First-principles data

Crystal & Space group & Case & Functional & Remark & Result & measured \\
\hline
Sr2Pt2In & C2/c & element: H & r2SCAN meta-GGA & - & average binding energy of interstitial H 0.09 eV per atom; relative volume change on filling with hydrogen 18.3 %; hydrogen atoms accommodated per host formula unit 2; energy of the H-filled structure relative to competing phases 117 meV per atom & - \\
UAlSi & P-6m2 & - & r2SCAN meta-GGA & - & largest site-resolved magnetic moment 2.43 μB; saturation magnetisation μ_0M_s 0.00 T; absolute value of the spin polarization at EF 0.0 %; FM stabilisation energy against the most favourable competing order -28 meV per magnetic atom & - \\
CoNiP & P4/nmm & - & r2SCAN meta-GGA & - & net magnetic moment μ 0.0 μB/atom & - \\
Fe2TcO3Cl4 & Immm & - & r2SCAN+U+rVV10 & - & D_calc 3.84 g/cm^3; energy relative to competing phases 53 meV per atom & - \\
strontium lutetium oxide (SrLu2O4) & Cmcm & - & r2SCAN meta-GGA & - & D_calc 8.45 g/cm^3; energy relative to competing phases 33 meV per atom; cohesive energy Ec 6.72 eV per atom & - \\
BaLaMn2O6 & P4/mmm & - & r2SCAN meta-GGA & - & D_calc 6.74 g/cm^3; energy relative to competing phases 2 meV per atom; cohesive energy Ec 5.77 eV per atom; DOS at the Fermi level 0.10 per eV per atom & - \\
CaPb2IrO6 & P2_1/c & - & r2SCAN meta-GGA & - & largest site-resolved magnetic moment 0.93 μB; saturation magnetisation μ_0M_s 0.00 T; absolute value of the spin polarization at EF 0.0 %; FM stabilisation energy against the most favourable competing order -134.4 meV per magnetic atom & - \\
Ba2Ni3Pd12Ag2 & R-3m & - & r2SCAN meta-GGA & - & volume 17 Å^3/atom & - \\
YCr2Ge2 & I4/mmm & - & r2SCAN meta-GGA & - & heat of formation -0.5 eV per atom & - \\
Cu3O4 & Fm-3m & no spin & r2SCAN meta-GGA & - & volume 12 Å^3/atom & - \\
LuCuO2 & R-3m & - & r2SCAN meta-GGA & - & D_calc 7.76 g/cm^3; energy relative to competing phases 28 meV per atom; cohesive energy Ec 6.05 eV per atom & - \\
CoNiBe3 & P4/mmm & - & r2SCAN meta-GGA & - & D_calc 5.70 g/cm^3; energy relative to competing phases 18 meV per atom; cohesive energy Ec 4.46 eV per atom; DOS at the Fermi level 0.27 per eV per atom & - \\
Eu2YTaO6 & R-3 & - & r2SCAN meta-GGA & the magnetic order is undecided & net magnetic moment μ 0.0 μB/atom & - \\
TlAl(CO3)2 & R-3 & - & r2SCAN meta-GGA & - & modulus of rigidity (G) 37 GPa; elastic modulus 95 GPa & - \\
Ni4Al4GeSi & P3m1 & - & r2SCAN meta-GGA & - & D_calc 5.59 g/cm^3; energy relative to competing phases 14 meV per atom; cohesive energy Ec 4.71 eV per atom; DOS at the Fermi level 0.19 per eV per atom & - \\
CsKCdO2 & P2_1/c & - & DD-r2SCANH with spin-orbit coupling & - & calculated bandgap 4.1 eV & - \\
Tl3TaS4 & R32 & - & HSE06 hybrid DFT & - & calculated direct gap Eg^dir 3.45 eV & Tl3TaS4 (I-43m): band gap 2.6 eV \\
manganous oxide (MnO) & Amm2 & - & r2SCAN+U & - & volume 13 Å^3/atom & MnO (Fm-3m): volume 10.97 Å³/atom (diffraction) \\
cobaltic fluoride (CoF3) & C2/c & - & PBE+U & - & D_calc 3.61 g/cm^3 & CoF3 (phase not stated): density 3.88 g/cm³ (hexagonal crystals) \\
LiZnHB2O5 & P1 & - & r2SCAN meta-GGA & - & net magnetic moment μ 0.0 μB/atom & - \\
PbIn4Te3 & I4/mcm & - & DFT (PBE) & - & volume 32 Å^3/atom & - \\
Cs2RbCaCl5 & Pmc21 & no spin & r2SCAN+rVV10 & - & heat of formation -2.5 eV per atom & - \\
Li2MgMnF6 & Pc & - & DFT (PBE) & - & largest site-resolved magnetic moment 4.12 μB; saturation magnetisation μ_0M_s 0.00 T; FM stabilisation energy against the most favourable competing order -18 meV per magnetic atom & - \\
K5Th2F13 & Amm2 & - & r2SCAN meta-GGA & - & net magnetic moment μ 0.0 μB/atom & - \\